HSE12s gives Ta substituting for Nb (site 1 of 2) in Nb4ZnAlC2 [P-6m2] (1 in 16) a DOS within ~0.4 eV of EF of 0.366 states/eV per atom.
PBEsol gives Re substituting for Cr in Cr2GaC MAX phase [P63/mmc] (1 in 16) (remark: doubtful: the cells may be in different spin or electronic states, so their differences needn't come from the stated change) a substitution energy of 0.8 eV.
r2SCAN gives a (110)-oriented Ir1 Mo1 surface [P4/mmm, no. 123] (5.8 Å thick film) a specific surface energy of 3.4 J m-2.
r2SCAN gives Ge3 Nb2 Si1 Ta4 Zr2 [I4mm, no. 107] a heat of formation of -0.6 eV/atom.
PET-OMat-S (machine-learned potential) gives Au8In2SnPbSb4 [Cmmm] a GH of 8.16 GPa, a VRH Young's modulus of 23.49 GPa, a frequency of the highest optical mode at Γ in the computed cell of 129.6 cm⁻¹, an E_mix (ref. Au₄InSnSb₂ and Au₄InPbSb₂, both I4/mmm) of -3.322 meV/atom, a Poisson's ratio (Hill) of 0.440 and a vL (polycrystal) of 2.600 km/s.
HSEsol gives a (001)-oriented Ge1 Ni1 Ta1 surface [Pnma, no. 62] (3.6 Å thick film) a WF of 4.2 eV.
PBEsol gives Co3 Ir2 Rh1 [P3m1, no. 156] a cell volume per atom of 12 Å^3/atom.
mBEEF predicts that a (010)-oriented Al1 Pt4 Sc2 Si1 surface [Amm2, no. 38] (8.8 Å thick film) has a calculated VBM–CBM gap of 0.0 eV.
PBEsol gives Al1 Ga1 In1 O6 Sc1 [R3, no. 146] a density of 5.527 g cm⁻³, a mean nearest-neighbour distance of 1.953 Å, an a of 5.127 Å, a length of lattice vector c of 13.95 Å, a mean nearest-neighbour (NN) distance of indium for a coordination number of 6 of 2.202 Å and a mean nearest-neighbour (NN) distance of aluminum for a coordination number of 6 of 1.934 Å.
HSE06 gives the (100) surface of KNaNbOF5 [P4/nmm] (11.9 Å film) an electron affinity of 3.3 eV.
HSEsol gives cubic perovskite CsCaH₃ a calculated VBM–CBM gap of 4.1 eV.
r2SCAN predicts that Li(Si) in O2 Si1 [I-42d, no. 122] (dopant: Li, 25%) has an a of 5.210 Å, a length of lattice vector c of 8.485 Å, an average distance from the dopant site to its 4 nearest neighbors of 1.917 Å and a volumetric strain based on volume per atom of 28.69 %.
r2SCAN predicts that Mgᵢ⁰ in H16 Mg7 Ti1 [Fm-3m, no. 225] (24-atom supercell) has a greatest distance moved by any host atom of 0.259 Å.
r2SCAN predicts that the (11-20) surface of Ga3N2P [P3m1] (10.2 Å film) has a specific surface energy of 0.6 J m-2.
DD-RSH-CAM predicts that Cd8S5SeTe2 [Pmm2] has a calculated widest band gap in the vicinity of the Fermi level of 1.712 eV and a calculated HOMO-LUMO gap of 1.712 eV.
PBEsol predicts that TiNb2TaC4 [P4/mmm] has a DOS within ~0.4 eV of EF of 0.342 states/eV per atom.
PBEsol gives a (010)-oriented Cd1 Hg1 Mg2 Se4 surface [Cm, no. 8] (10.7 Å thick film) a specific surface energy of 0.4 J m-2.
B1WC gives P(N) (site 2 of 6) in In1 N6 Sc3 Y2 [P3m1, no. 156] (substituted fraction x = 1/18) a calculated widest band gap in the vicinity of the Fermi level of 1.107 eV and a calculated HOMO-LUMO gap of 1.107 eV.
r2SCAN+rVV10 gives Sb substituting for Se in P2Se [P21/m] (1 in 8) a substitution energy of 0.8 eV.
PBEsol gives a (001)-oriented Mo1 Nb1 surface [Fd-3m, no. 227] (12.8 Å thick film) a specific surface energy of 3.4 J m-2.
r2SCAN predicts that LaPd2SbP [P4/nmm] (remark: doubtful) has a DOS within ~0.2 eV of EF of 0.346 states/eV per atom.
r2SCAN+rVV10 gives Au(Ta) in L12 TaCo₃ (substituted fraction x = 1/8) a DOS within ~0.4 eV of EF of 0.731 states/eV per atom, a spin polarisation in the vicinity of the Fermi level of -81.14 %, a net spin magnetization integrated over the cell of 18.11 Bohr magnetons and a largest atomic spin magnetic moment of 1.164 Bohr magnetons.
MACE-MPA-0 (machine-learned potential) predicts that the (100) surface of CoPt2Cu4 [Immm] (4.0 Å film) has a specific surface energy of 1.7 J m-2.
r2SCAN predicts that Li(Zn) in Ba1 Bi2 Zn2 [P-3m1, no. 164] (substituted fraction x = 1/12) has a DOS within ~0.4 eV of EF of 0.222 states/eV per atom.
r2SCAN+rVV10 gives the (11-20) surface of MgHgBeS3 [P3m1] (5.8 Å film) a valence band maximum below the vacuum level of 6.1 eV.
rVV10 gives a sheet of γ-InSe [R3m] (1 layer) an electron affinity of 4.8 eV. In the lab, InSe (layered, R3m) shows an electron affinity of 4.45 eV (few layers).
r2SCAN gives C4 Hf1 N1 Zr7 [R3m, no. 160] an E_mix (ref. Hf₈C₄N and Zr₈C₄N, both R-3m) of -0.723 meV/atom.
HSE06 gives Si(Sb) in Ag1 La1 Sb1 [P6₃/mmc, no. 194] (substituted fraction x = 1/12) a calculated HOMO-LUMO gap of 0.000 eV.
BEEF-vdW predicts that a (100)-oriented In2 Ir2 La1 surface [I4/mmm, no. 139] (6.4 Å thick film) (remark: doubtful: it includes the strain energy of another functional's geometry) has a specific surface energy of 1.0 J m-2.
HISS gives a (110)-oriented Au2 Sc1 Zn1 surface [Fm-3m, no. 225] (4.6 Å thick film) a WF of 4.2 eV.
PBEsol predicts that Ag1 Ba4 Pb4 Zn3 [Imm2, no. 44] has a cell volume per atom of 32 Å^3/atom.
vdW-DF2 predicts that Ti substituting for Ca (site 3 of 3) in 5H-CaAlSi [P-6m2] (1 in 15) has a DOS within ~0.4 eV of EF of 0.345 states/eV per atom.